Calculated properties

tetragonal lanthanum orthovanadate (I41/amd), (110) slab, 5.3 Å thick layer by DFT-PBEsol => E_surf 0.7 J/m^2
ordered Cd0.5Zn0.5S (P3m1), (11-20) slab, 7.9 Å thick layer by PBE0@PBE => EA 3.3 eV
CaPbTe2 (R-3m), (11-20) slab, 4.5 Å thick layer by DFT-PBEsol => theoretical smallest valence-to-conduction band gap at the same k-point 2.287 eV
ordered Mg0.5Cd0.5S (R-3m), neutral vacancy on the magnesium sublattice (VMg), 28-atom host supercell, chemical potentials taken from the elemental phases by PBE+D4 (remark: doubtful: it includes the strain energy of another functional's geometry) => formation energy E_f 5.1 eV
c-boron monoarsenide, (110) slab, 5.1 Å thick layer by DFT-PBE => work function 5.5 eV
WMo2S6 (Cm) by PBE+D3(BJ) => theoretical smallest valence-to-conduction band gap at the same k-point 0.943 eV
ordered Si0.5Ge0.5 (Cc), phosphorus-on-silicon substitution (PSi) (next to 3 Ge and 1 Si), doped with 5.56% phosphorus by DFT-PBE => theoretical energy gap between occupied and unoccupied states 0.000 eV
YTaC2 (R-3m) by DFT (LDA) => C33 450.7 GPa, C44 179.6 GPa
3R-calcium disilicide (R-3m), (10-11) slab, 19.4 Å thick layer by DFT-PBE => work function 3.9 eV
BaSrCuWO6 (I-4) by vdW-DF-cx (remark: doubtful: it relaxed to a cell whose proportions differ from the given one's by over 8%) => average DOS within approximately ±0.4 eV of the Fermi level 0.313 states/eV per atom, largest atomic spin magnetic moment 0.000 μ_B, mixing energy relative to Sr2CuWO6 and Ba2CuWO6 in the I4/m structure 12.17 meV atom⁻¹
CSi2 (Imma) by DFT-PBEsol => ΔH_f 0.4 eV/atom
ordered Sn0.25Si0.25Ge0.5 (P1), neutral vacancy on the tin sublattice (VSn) (site 3 of 3), 24 atoms per supercell by DFT-PBE => mean radial shift ⟨Δr⟩ of the defect's first neighbours (negative if inward) -0.278 Å, max. displacement of host atoms 0.577 Å
germanium(IV) selenide (P-3m1), isolated sheet, 3 monolayers by DFT (LDA) => average DOS within approximately ±0.2 eV of the Fermi level 0.318 states/eV per atom
RbLaCl4 (R-3m) by DFT-PBE => lattice constant a 5.097 Å, c lattice constant 26.05 Å, ρ 3.113 g/cm3, average nearest-neighbor distance 2.945 Å, min. internuclear distance 2.765 Å
galena (PbS) (Fm-3m), (001) surface, 6.0 Å film by DFT-PBE => ionization potential 4.5 eV; vs experiment: PbS (Fm-3m): ionisation energy 5 eV (photoemission threshold)
WTeS (Cm) by GW (G0W0 from PBE) => theoretical E_g 1.2 eV
ScGeSi (F222) by DFT-r2SCAN => average DOS within approximately ±0.4 eV of the Fermi level 0.407 states/eV per atom
GeSi2C2Sn (I-4m2) by DFT-r2SCAN => average DOS within approximately ±0.4 eV of the Fermi level 0.102 states/eV per atom
Co3NiB2 (Fmm2), (110) slab, 3.6 Å thick layer by SevenNet-0 (machine-learned potential) => E_surf 2.1 J/m^2
zinc thioindate, isolated sheet by DFT-PBE (remark: doubtful) => work function 6.5 eV
TaVP2 (C2) by DFT-PBEsol => ΔH_f -0.9 eV/atom
Ruddlesden-Popper dibarium stannate (I4/mmm), (001) slab, 19.9 Å thick layer by r²SCAN+D3(BJ) => theoretical E_g 3.1 eV
Nb2Cr2CN (P4mm) by PET-OMat-S (machine-learned potential) => ΔH_f -0.5 eV/atom
gallium monosulfide (R-3m), isolated sheet, 4 monolayers by HSE06@PBE => theoretical smallest valence-to-conduction band gap at the same k-point 2.605 eV; vs experiment: GaS (3-layer polytype, R-3m): band gap 2.55 eV (film, room-temperature photoluminescence)